Calculated properties

Al2SbAs in P4/mmm, +1.2% uniaxial strain along [110]; r²SCAN; lowest optical phonon frequency at Γ (imaginary shown as negative) -99.90 cm^-1
RbBa2TaO5 in #71, on the lattice of RbSr2TaO5; DSH; calculated smallest direct gap 6.439 eV
defect chalcopyrite MnGa2S4, +3% biaxial strain in the (001) plane; DD-r2SCANH; calculated bandgap energy 3.60 eV [expt.: unstrained MnGa2S4 (I-4): band gap = 3.75 eV (single crystal, along c, spectroscopic ellipsometry)]
LaPtSbO6 in P312; DFT-LDA; low-frequency dielectric constant 13.1
Co2NbSi2 in #139; HSE12s; calculated bandgap energy 0.00 eV
BeZn4Se3Te2 in #44; r²SCAN; lowest optical phonon frequency at Γ (imaginary shown as negative) 47.64 cm^-1; mean clamped-ion dielectric constant 6.859; static refractive index n(0) averaged over directions 2.619
TiMo2Al2 in #127; MACE-MPA-0 (machine-learned potential); V/N 15.5 Å³ per atom
ScAlN2 in #123, +1.6% biaxial strain in the (001) plane; GGA-PBEsol; strain energy per atom 6.692 meV atom⁻¹; average in-plane normal stress (+ tensile, − compressive) 6.694 GPa
Cs2K3ClI4 in #71; revTPSS (remark: doubtful: it includes the strain energy of another functional's geometry); excess enthalpy over a mechanical mixture of Immm Cs5ClI4 and Immm K5ClI4 12.09 meV atom⁻¹
ZnO in #160; r²SCAN; lowest optical phonon frequency at Γ (imaginary shown as negative) 79.30 cm^-1; average lattice thermal conductivity at 300 K 42.04 W/m·K; κL perpendicular to c at 300 K 41.90 W/m·K; c-axis lattice thermal conductivity at 300 K 42.33 W/m·K; isotropic average of the lattice thermal conductivity tensor at 300 K in the absence of isotopic disorder 46.70 W/m·K [expt.: ZnO (P63mc): thermal conductivity = 60 W/(m K) (ceramic, 298 K, 0.5% porosity), thermal conductivity = 55 W/(m K) (along c, 295 K, time-domain thermoreflectance); ZnO (wurtzite, P63mc): thermal conductivity = 60 W/(m K) (in the basal plane)]
ThSiSe in I4/mmm; WC; density of electronic states g(E) within roughly 0.2 eV on either side of the Fermi level 0.169 states/eV per atom
Mg2Rh3In in Cmmm; RPA@r2SCAN (remark: doubtful: it includes the strain energy of another functional's geometry); ΔHf -0.53 eV atom⁻¹